DFT results

DFT-LDA run on rock-salt HgS (remark: without LO-TO splitting) finished: highest zone-center phonon = 155 cm-1 [measured: HgS (P3121): highest zone-centre phonon = 342 cm⁻¹ (Raman and infrared spectroscopy)]
LAK run on orthorhombic ordered PbGe₀.₇₅Sn₀.₂₅ (space group Pmm2) finished: formation energy = 0.15 eV/atom
PBE+D3(BJ) run on hexagonal ordered W₀.₅Mo₀.₅NCl (space group P6̄m2), at 5 GPa finished: density of states within about 0.2 eV of the Fermi level = 0.678 states/eV per atom
GGA-PBEsol run on orthorhombic FeCoPtNi (space group Pmmm) finished: volume = 12.0 Å³/atom